r2SCAN+SOC gives SnGe3 [R-3m] (+3% uniaxial strain along [11-20]) a calculated bandgap energy of 0.00 eV. r²SCAN gives TlMgGaI₂Br₄ [C2, No. 5] a calculated bandgap energy of 2.25 eV. HSE06 gives BiInO₃ [Pnma, No. 62] a calculated bandgap energy of 3.65 eV. HSE06 predicts that Cu₂In [Cmcm, No. 63] (+1.5% biaxial strain in the (001) plane) has a calculated bandgap energy of 0.00 eV. GW (G0W0@HSE06) gives Mg₃HgS₂Se₂ [R3m, No. 160] a calculated bandgap energy of 2.60 eV. vdW-DF3-opt1 gives LaRhTe [F-43m, No. 216] a calculated bandgap energy of 0.75 eV. PBEsol gives Ba₂RuRhSi₂ [P-4m2, No. 115] a calculated bandgap energy of 0.00 eV. HISS predicts that Ti₂Sn₃S₁₀ [P-3m1, No. 164] (on the lattice of Hf2Sn3S10) has a calculated bandgap energy of 1.72 eV. HSE06 predicts that Ag2SO2 [Fdd2] (remark: doubtful) has a calculated bandgap energy of 0.58 eV. DD-RSH-CAM gives Bi2O2Se [I4/mmm] (+1% uniaxial strain along [100], other dimensions held) a calculated bandgap energy of 0.98 eV. HISS gives Ag4Br2I5Cl [Cm] a calculated bandgap energy of 0.00 eV. DD-RSH-CAM predicts that GeH₄ [I-43m, No. 217] has a calculated bandgap energy of 10.15 eV. PBEsol0 gives LaSO [I4/mmm] a calculated bandgap energy of 3.64 eV. As measured, LaSO (Cmce) has a band gap of 2.56 eV (powder, diffuse reflectance). BEEF-vdW predicts that Hf3SnO8 [I-42m] has a calculated bandgap energy of 3.62 eV. HSE06 predicts that CuInSb [P2₁/m, No. 11] has a calculated bandgap energy of 0.00 eV. AM05 gives wurtzite MgSe (+1.5% biaxial strain in the (11-20) plane, other dimensions held) a calculated bandgap energy of 2.54 eV. Experiment gives unstrained MgSe (zinc blende, F-43m) a band gap of 4.05 eV (300 K).